realgar (AsS) (P21/c) by rev-vdW-DF2 → volume per atom 24.4 Å³ per atom; vs measured: volume = 24.91 Å³/atom (293 K, diffraction)
Ge₄Si (I4̄m2) by DFT-PBE → heat of formation 0.01 eV per atom
B₃N₂P (Imm2) by PET-OMAD-S (machine-learned potential) (remark: without LO-TO splitting) → highest optical phonon frequency at Γ 1009 cm-1
Ge₄Se₃Te (Pm) by DFT (LDA) → computed minimum direct band gap 0.742 eV
YNbO₄ (yttrium orthoniobate) (P4̄m2) by DFT (LDA) → harmonic mean of the directional hole effective masses 1.322 m0
Hf₂NbTiO₈ (P4̄2m), [001] axis strained uniaxially by -0.8% by DFT-PBE → mean ε_trans 0.211 %
ZrWN₂ (P6̄m2) by DFT-PBE (remark: doubtful: it includes the strain energy of another functional's geometry) → heat of formation -0.74 eV per atom
Be₂LuN₂Cl (P6̄m2) by DFT-PBEsol → electron effective mass 0.88 m0
InGa₃S₄ (P3m1) by r2SCAN+D3(BJ) → volume per atom 22.6 Å³ per atom
KScZr₂O₆ (Pmm2), 3 GPa by vdW-DF2 → electron effective mass 1.02 m0
GeSi2O6 (C222), -0.8% uniaxial strain along [001] by PET-OMat-S (machine-learned potential) → volume per atom 14.9 Å³ per atom
GeF₂ (germanium(II) fluoride) (Pnma) by DFT (LDA) (remark: doubtful: it includes the strain energy of another functional's geometry) → heat of formation -2.20 eV per atom; vs measured: GeF2 (P212121): formation enthalpy = -157.35 kcal/mol (298 K)
defect chalcopyrite zinc aluminum selenide by PET-OMat-S (machine-learned potential) → lowest q = 0 optical phonon frequency ν_opt (minus sign if imaginary) 79.60 cm-1
AgCo₇O₈ (R3̄m) by PET-OMat-S (machine-learned potential) (remark: doubtful: it relaxed to a cell whose proportions differ from the given one's by over 8%) → volume per atom 10.1 Å³ per atom
Sc₂TeSe (P3m1) by PBE+D3(BJ) → volume per atom 23.9 Å³ per atom
Ba₃In₂O₃Te₃ (Imm2) by DFT (r2SCAN) → volumetric mass density 5.515 g/cm³, average distance from each atom to its closest neighbor 2.532 Å, cell length a 4.449 Å, cell length b 4.923 Å, cell parameter along the c axis 29.48 Å, mean first-shell distance at the Te site 2.944 Å
NaMoS₃ (Pm3̄m), 3 GPa by RPBE+SOC → computed bandgap 0.00 eV
As₄Se₃S₃, ultrathin sheet, uniaxial strain of +2% parallel to the shortest primitive vector by DFT-PBE (remark: doubtful) → EA 3.65 eV
vacancy-ordered double perovskite cesium hexaiodoplatinate(IV), +1.6% (111) biaxial strain by DFT-PBEsol (remark: doubtful) → harmonic mean of the directional hole effective masses 0.841 m0
Li₂TiWO₆ (R3), [0001] axis strained uniaxially by -2.4% by DFT-PBE → cell length a 5.141 Å, cell parameter along the c axis 13.38 Å, volumetric mass density 5.554 g/cm³, average distance from each atom to its closest neighbor 1.893 Å, minimum distance from O to its nearest neighbors 1.846 Å, maximum first-shell O–neighbour separation r_max 2.280 Å
Cu₆ZnBi (Pmm2) by DFT (r2SCAN) → density of electronic states g(E) within roughly 0.2 eV on either side of the Fermi level 0.280 states/eV per atom
In₅B₂P₄As₃ (R3m) by AM05 → computed bandgap 0.00 eV
wurtzite indium monoantimonide by DFT-PBEsol → shear modulus (VRH average) 19.82 GPa, VRH Young's modulus 51.49 GPa, second-order elastic constant C11 71.31 GPa, second-order elastic constant C12 31.60 GPa, second-order elastic constant C13 23.75 GPa, second-order elastic constant C33 83.46 GPa; vs measured: InSb (F-43m): shear modulus = 22.1 GPa (isotropic average of measured elastic constants); InSb (zincblende, F-43m): Young's modulus = 61.9 GPa (isotropic polycrystal average)
CoCuIr₄O₈ (F4̄3m) by RPBE (remark: doubtful) → density of electronic states g(E) within roughly 0.4 eV on either side of the Fermi level 0.415 states/eV per atom, spin polarization near the Fermi level -10.34 %
HfNbN₂ (C2/m) by WC (remark: doubtful: it includes the strain energy of another functional's geometry) → heat of formation -1.79 eV per atom
CrN (chromium(III) nitride) (P6₃/mmc) by DFT-PBEsol → density of electronic states g(E) within roughly 0.2 eV on either side of the Fermi level 0.715 states/eV per atom, mean carrier speed at the Fermi energy 3.605 10⁵ m/s
BaSnS₂ (P2₁/c), [010] axis strained uniaxially by +2% by DFT (r2SCAN) (remark: without LO-TO splitting) → highest optical phonon frequency at Γ 288 cm-1
Mg₂GaAl₃O₈ (Cm), [010] axis strained uniaxially by -2.4% by DFT-PBEsol → computed bandgap 3.42 eV
WTi₃CN₃ (P3m1), [112̄0] axis strained uniaxially by +1% by CHGNet 0.3.0 (machine-learned potential) → volume per atom 10.2 Å³ per atom
SnGe (P6₃/mmc) by DFT (LDA) → heat of formation 0.16 eV per atom
SnSSe (Imma) by DFT-PBE → heat of formation -0.34 eV per atom
Ti (titanium) (P6/mmm) by EAM (force field) → second-order elastic constant C44 15.06 GPa, Poisson's ratio (Voigt–Reuss–Hill average) 0.363, polycrystalline longitudinal sound velocity 5.843 km s⁻¹, transverse sound velocity vt of the polycrystalline aggregate 2.712 km s⁻¹, Debye temperature from elastic constants 346.3 K; vs measured: C44 = 70.5 GPa (300 K, measured polycrystal stiffness); Ti (P63/mmc): longitudinal speed of sound = 6100 m/s (typical value); Ti (hcp, P63/mmc): Poisson's ratio = 0.34; Ti (phase not stated): transverse speed of sound = 3125 m/s (polycrystal, 293 K, isotropic, unbounded solid), Debye temperature = 420 K (low temperature limit)